Computed values

With HSEsol, we obtain for neutral Mg on the Te site in ordered Mg0.5Hg0.5Se0.5Te0.5 in R3m (28-atom cell) a calculated max. energy gap near EF of 0.885 eV, a calculated energy gap between occupied and unoccupied states of 0.000 eV and a max. atomic spin moment ms of 0.099 Bohr magnetons.

With DFT (PBE), we obtain for a neutral Ru vacancy (10-fold site) in Ru3Ga4 in P-1 (35-atom cell) a density of electronic states g(E) within roughly 0.4 eV on either side of the Fermi level of 0.687 states/eV per atom.

Calculations on the (010) surface plane of InGaAlAs3 in Cm (8.2 Å film) with revPBE yield a valence band maximum below the vacuum level of 4.93 eV.

Calculations on NiFe in P-6m2 with optB88-vdW yield a magnetization M of 1.50 μB per atom. As measured, Fe0.5Ni0.5 (alloy, Fm-3m) has a saturation moment per atom of 1.56 μB (single crystal, 300 K, disordered, volume magnetization).

With PBE0@PBE, we obtain for 2H-WSSe in P63mc a calculated electronic band gap of 1.87 eV. Experimentally, WSSe (P3m1) has an optical gap of 1.84 eV (film, 1 layer, photoluminescence band centre).

With DFT (PBEsol), we obtain for the (001) surface plane of orthorhombic NiGe (5.7 Å film) an E_vac − EF of 4.39 eV.

Calculations on the (010) surface plane of ordered In0.75Ga0.25Te in P-1 (20.9 Å film) with rev-vdW-DF2 yield a density of electronic states g(E) within roughly 0.2 eV on either side of the Fermi level of 0.350 states/eV per atom.

With DFT (r2SCAN), we obtain for Cs2PtCl5F in I4mm a direction-averaged optical dielectric constant of 2.841, a long-wavelength index of refraction (isotropic average) of 1.686 and an optical birefringence (extraordinary minus ordinary) of -0.071.

Calculations on the (010) surface of Li2GaAlO4 in C2/m (4.3 Å film) with DFT (PBEsol) yield an avg. NN distance rNN of 1.865 angstrom, a slab thickness d between the centres of the outermost atoms of 2.921 angstrom and a shortest interatomic distance of 1.743 angstrom.

With rev-vdW-DF2, we obtain for the (110) surface plane of RuPdZnPb in P4mm (4.6 Å film) (remark: doubtful) a density of electronic states g(E) within roughly 0.2 eV on either side of the Fermi level of 0.458 states/eV per atom.

With DFT (PBEsol), we obtain for Ti in Cmcm a lattice parameter along the a axis of 2.894 angstrom, a unit cell dimension b of 5.016 angstrom, a c lattice constant of 4.584 angstrom, a density of 4.779 g/cm^3, an avg. NN distance rNN of 2.836 angstrom and a mean Ti–neighbor distance (12 nearest neighbors) of 2.866 angstrom. When Ti (α, hexagonal, P63/mmc) is measured, the density is 4.5 g/cm³.

With PBE+D3(BJ), we obtain for a sheet of CaCdBr4 in P2/m (3 layers) a cleaving energy of 0.20 J m-2.

With hybrid DFT (HSE06), we obtain for the (11-20) surface of PbMgSeTe in R3m (6.4 Å film) a CBM depth below vacuum of 3.73 eV.

Calculations on a neutral O vacancy (site 4 of 4) in LaYTa2O8 in C2 (24-atom cell) with DFT (LDA) yield a displacement d_max of the most displaced host atom of 0.283 angstrom.

Calculations on CsBa2 in P63/mmc with DFT (LDA) yield an E_f of 0.17 eV per atom.

With PBE+D3(BJ), we obtain for Ag on the Ca site in Na2CaOF2 in P4/mmm (under +1% of biaxial strain in the (001) plane (on the ordered crystal's own axes), 1 in 4) a max. atomic spin moment ms of 0.476 Bohr magnetons.